Task: estimate the r2SCAN result for B1 lithium chloride (+2% biaxial strain in the (001) plane).
Answer: V/N 17.1 Å3/atom
As measured, unstrained LiCl (Fm-3m) has a volume of 17.00 Å³/atom (diffraction).

Task: estimate the PBE+D3(BJ) result for monoclinic GeO<sub>6</sub>Si<sub>2</sub> (C2) (+1% uniaxial strain along [001]).
Answer: calculated direct band gap 4.741 eV

Task: estimate the PBE result for SnGe2Te3 (P1) (P1 order with 50% unlike pairs).
Answer: total energy with respect to the Cm-ordered phase -1.646 meV/atom

Q: What does PBE+D3(BJ) give for trigonal ordered HfS<sub>0.4</sub>Se<sub>1.6</sub> (P-3m1) (+3% biaxial strain in the (0001) plane, other dimensions held)?
A: The average of the two in-plane principal stresses (tension taken as positive) is 4.008 GPa.